Crystal, Symmetry, System, lab value, Method, Remark, V/N [Å3/atom]
MgCu₂S₂Se, No. 156, under an applied pressure of 2 GPa, -, PBE, -, 20
Al₃Ga₃WO₁₂ (aluminum gallium tungsten oxide), No. 146, under an applied pressure of 6 GPa, -, PBEsol, -, 9
Sc₂InN₃ (scandium indium nitride), No. 164, under an applied pressure of 3 GPa, -, SevenNet-l3i5 (machine-learned potential), -, 12
TaNb₃VN₅ (tantalum niobium vanadium nitride), No. 160, under an applied pressure of 6 GPa, -, PET-MAD-S 1.6 (machine-learned potential), -, 10
TaNb3Co12, Pmm2, -2.4% uniaxial strain along [010], -, SevenNet-0 (machine-learned potential), -, 12
Pb₄C₃Ge, No. 115, -1% (001) biaxial strain, -, SevenNet-0 (machine-learned potential), doubtful: it relaxed to a cell whose proportions differ from the given one's by over 8%, 22
fluorite-type CoSi₂, -, -, volume 12.87 Å³/atom (diffraction), LAK, -, 13
Sn₂Ge₃Se₅, No. 12, -, -, PBEsol, -, 23
Ta₂NbW₂C₅ (tantalum niobium tungsten carbide), No. 12, -, -, PBEsol, -, 11
Ba₂Zr₂Ti₃O₁₂ (barium zirconium titanium oxide), No. 148, +4.5% uniaxial strain parallel to [112̄0], -, SevenNet-l3i5+D3(BJ) (machine-learned potential), -, 13
intermetallic Zr₂Co₂In, No. 127, -, -, SevenNet-l3i5 (machine-learned potential), -, 17
Li2GaAlO4, C2/m, +1% biaxial strain in the (001) plane, -, SevenNet-l3i5 (machine-learned potential), -, 9
Sr₂FeH₆ (strontium iron hydride), No. 225, -, -, r2SCAN, -, 11
MoSTe, No. 186, -, -, PBE+D3(BJ), -, 20
BaPbZr₂O₆ (barium lead zirconium oxide), No. 121, -, -, PBE, -, 15
NiAs-type MoN, -, -, MoN (P63mc): volume 10.01 Å³/atom (diffraction), optB86b-vdW, -, 10